Calculated properties

When Li<sub>4</sub>PH (space group I4<sub>1</sub>/a, tetragonal) is calculated with PET-MAD-S 1.6 (machine-learned potential), the heat of formation is -0.6 eV atom⁻¹.
When InAlO<sub>3</sub> (space group P6<sub>3</sub>/mmc, hexagonal) is calculated with DFT-PBEsol, the heat of formation is -2.3 eV atom⁻¹.
When Sn<sub>3</sub>PbS<sub>4</sub> (space group Pm-3m, cubic) is calculated with PET-OMat-S (machine-learned potential), the heat of formation is -0.5 eV atom⁻¹.
We ran PET-OMAD-S+D3(BJ) (machine-learned potential) on a 2D form of InGaS<sub>2</sub> (space group R3m, rhombohedral) (1L) and found that its heat of formation is -0.5 eV atom⁻¹.
Measurements on CdO (fcc, Fm-3m) find a formation enthalpy of -258.2 kJ/mol (298 K). We ran DFT-PBEsol on wurtzite cadmium oxide and found that its heat of formation is -1.0 eV atom⁻¹.
Experimentally, VO2 (P42/mnm) has a formation enthalpy of -713 kJ/mol (tetragonal). We ran DFT (r2SCAN) on rutile vanadium dioxide (space group P4<sub>2</sub>/mnm, tetragonal) (remark: doubtful: it includes the strain energy of another functional's geometry) and found that its heat of formation is -2.6 eV atom⁻¹.
When BaLa2ZrO6 (space group P21/c) is calculated with DFT-PBE (remark: doubtful: it includes the strain energy of another functional's geometry), the heat of formation is -3.2 eV atom⁻¹.
When ZrMo2WTe8 (space group Pm) is calculated with DFT-PBEsol (remark: doubtful: it includes the strain energy of another functional's geometry), the heat of formation is -0.3 eV atom⁻¹.
In the lab, NbSn0.3333 (alloy, Pm-3n) shows a formation enthalpy of -21.59 kJ/mol (298 K, Knudsen effusion mass spectrometry at high temperature). We ran DFT (r2SCAN) on A15 triniobium tin and found that its heat of formation is -0.2 eV atom⁻¹.
We ran r2SCAN+rVV10 on Hf<sub>2</sub>ZrSSe<sub>5</sub> (space group Cm, monoclinic) (remark: doubtful: it includes the strain energy of another functional's geometry) and found that its heat of formation is -1.6 eV atom⁻¹.
When Sc<sub>2</sub>AsPO<sub>8</sub> (space group I-4m2, tetragonal) is calculated with SevenNet-l3i5+D3(BJ) (machine-learned potential), the heat of formation is -2.6 eV atom⁻¹.
When Hf<sub>2</sub>Ga (space group I4/mcm, tetragonal) is calculated with DFT-PBE, the heat of formation is -0.4 eV atom⁻¹.
We ran WC on A15 Nb<sub>3</sub>Sb (remark: doubtful: it includes the strain energy of another functional's geometry) and found that its heat of formation is -0.3 eV atom⁻¹.
We ran LAK on a 2D form of BiSbS<sub>3</sub> (space group Cm, monoclinic) (1L) (remark: doubtful: it includes the strain energy of another functional's geometry) and found that its heat of formation is -0.3 eV atom⁻¹.
Experiment gives Ni3Sn4 (C2/m) a formation enthalpy of -168 kJ/mol. When Ni3Sn4 (space group C2/m) is calculated with optB88-vdW (remark: doubtful: it includes the strain energy of another functional's geometry), the heat of formation is -0.1 eV atom⁻¹.
When SrCaPb<sub>2</sub>Ti<sub>4</sub>O<sub>12</sub> (space group I4/mmm, tetragonal) is calculated with DFT (r2SCAN), the heat of formation is -3.0 eV atom⁻¹.
We ran DFT-PBEsol on Zr<sub>3</sub>CN<sub>2</sub> (space group P2<sub>1</sub>/m, monoclinic) and found that its heat of formation is -1.7 eV atom⁻¹.
We ran DFT-PBEsol on HfZr<sub>3</sub>Nb<sub>2</sub>N<sub>6</sub> (space group P-6m2, hexagonal) and found that its heat of formation is -1.7 eV atom⁻¹.
When GaSbP<sub>6</sub> (space group R3m, rhombohedral) is calculated with DFT-PBEsol, the heat of formation is 0.0 eV atom⁻¹.
We ran DFT (LDA) on WMoSi<sub>4</sub> (space group Pmmn, orthorhombic) (remark: doubtful: it includes the strain energy of another functional's geometry) and found that its heat of formation is -0.5 eV atom⁻¹.
When CaCdC2O6 (space group P21/c) is calculated with DFT (r2SCAN), the heat of formation is -2.0 eV atom⁻¹.
We ran PET-OMat-S (machine-learned potential) on a 2D form of GeBi<sub>2</sub>Te<sub>4</sub> (space group R3m, rhombohedral) (1L) (remark: doubtful: it includes the strain energy of another functional's geometry) and found that its heat of formation is -0.2 eV atom⁻¹.
We ran DFT-PBE on Al<sub>7</sub>InP<sub>4</sub>As<sub>2</sub>Sb<sub>2</sub> (space group Cm, monoclinic) (remark: doubtful: it includes the strain energy of another functional's geometry) and found that its heat of formation is -0.4 eV atom⁻¹.
We ran DFT-PBEsol on In<sub>2</sub>NSb (space group R3m, rhombohedral) and found that its heat of formation is 0.3 eV atom⁻¹.
We ran DFT-PBEsol on AlBNP (space group Cm, monoclinic) and found that its heat of formation is -0.4 eV atom⁻¹.
We ran MACE-MPA-0 (machine-learned potential) on a 2D form of Hf<sub>2</sub>TiS<sub>6</sub> (space group C2/m, monoclinic) (1L) (remark: doubtful: it includes the strain energy of another functional's geometry) and found that its heat of formation is -1.5 eV atom⁻¹.
We ran SCAN on V<sub>3</sub>NbO<sub>10</sub> (space group Amm2, orthorhombic) (remark: doubtful: it includes the strain energy of another functional's geometry) and found that its heat of formation is -2.6 eV atom⁻¹.
When Ni<sub>3</sub>Ga<sub>2</sub>Sb<sub>2</sub> (space group C2/m, monoclinic) is calculated with DFT (LDA) (remark: doubtful: it includes the strain energy of another functional's geometry), the heat of formation is -0.2 eV atom⁻¹.
We ran DFT (LDA) on Al1 Ga2 In1 O6 (space group Cm) (remark: doubtful: it includes the strain energy of another functional's geometry) and found that its heat of formation is -2.3 eV atom⁻¹.
We ran MACE-MPA-0+D3(BJ) (machine-learned potential) on CaMg<sub>2</sub>I<sub>6</sub> (space group C2/m, monoclinic) and found that its heat of formation is -1.6 eV atom⁻¹.
We ran PBEsol+D3(BJ) on Ga2AsBi (space group P3m1) (remark: doubtful: it includes the strain energy of another functional's geometry) and found that its heat of formation is 0.0 eV atom⁻¹.
When La<sub>2</sub>Pd<sub>4</sub>Ga<sub>3</sub>Al<sub>3</sub> (space group P6/mmm, hexagonal) is calculated with PET-MAD-S 1.6 (machine-learned potential), the heat of formation is -0.9 eV atom⁻¹.